Simulation summary

| Crystal | Space group | System | Theory | Remark | Calculated energy band gap [eV] | observed |
|---|---|---|---|---|---|---|
| HfRhIn5 | P4/mmm | at 2 GPa | hybrid DFT (HSE06) | - | 0.0 | - |
| Sc6PtTe2 | P-62m | - | DFT-PBEsol | - | 0.0 | - |
| Ga2AlN2Sb | P63mc | at 0.5 GPa | rev-vdW-DF2 | - | 0.0 | - |
| Pb3Si4C5 | P3m1 | - | hybrid DFT (HSE06) | - | 0.0 | - |
| chalcopyrite AgAlSe2 | I-42d | +1% uniaxial strain along [001] | DFT-PBEsol | - | 1.1 | unstrained AgAlSe2 (I-42d): band gap 2.55 eV |
| Heusler DyPd2Pb | - | - | TM | - | 0.0 | - |
| CoRh | Pnma | constrained to the CoNi lattice | hybrid DFT (HSE06) | doubtful: it relaxed to a cell whose proportions differ from the given one's by over 8% | 0.0 | - |
| calcium acetylide | I4/mmm | -2.4% (110) biaxial strain | PBE0 | - | 2.9 | - |
| Mn3Ge | Pm-3n | - | hybrid DFT (HSE06) | - | 0.0 | Mn3Ge (phase not stated): band gap 0 eV (a metal, no gap) |
| Ba5Bi4 | Cmce | pressure: 2 GPa | hybrid DFT (HSE06) | - | 0.4 | - |
| CdSn2Se2Te | I4/mmm | - | HSE12s | - | 0.0 | - |
| InGaAlSb3 | Cm | +1.5% uniaxial strain along [001] | TPSSh | - | 0.9 | - |
| CaTl2Bi2 | Cmcm | - | hybrid DFT (HSE06) | - | 0.0 | - |
| BaScRhO6 | P-31c | -3% (0001) biaxial strain | hybrid DFT (HSE06) | - | 0.0 | - |
| Cs2K2HfS4 | C222 | - | evGW@r2SCAN | - | 5.2 | - |
| CrMnAs2 | Pmn21 | +1% biaxial strain in the (100) plane | DFT-PBEsol | - | 0.0 | - |
| C6H8N2O2Se | P2_1/c | - | HISS | - | 4.3 | - |
| C8H8N2O2 | C2/c | at 3 GPa | PBEsol+D3(BJ) | - | 2.2 | - |
| ordered Ga0.125Al0.875P0.25As0.75 | Pm | - | evGW0@PBEsol | - | 2.0 | - |
| Pd3In | Fm-3m | - | DFT-PBEsol | - | 0.0 | - |
| Cs2Rb2AgAuP2 | C2 | +1.2% shear, axes [010] and [100] | hybrid DFT (HSE06) | - | 1.6 | - |
| TiVO4 | Pmn21 | - | hybrid DFT (HSE06) | doubtful | 2.1 | - |
| C17H22O5S | P1 | - | RS-DDH | - | 6.1 | - |
| V3PtB4 | Pmmm | +1.5% (001) biaxial strain | PBEsol+DMFT | - | 0.0 | - |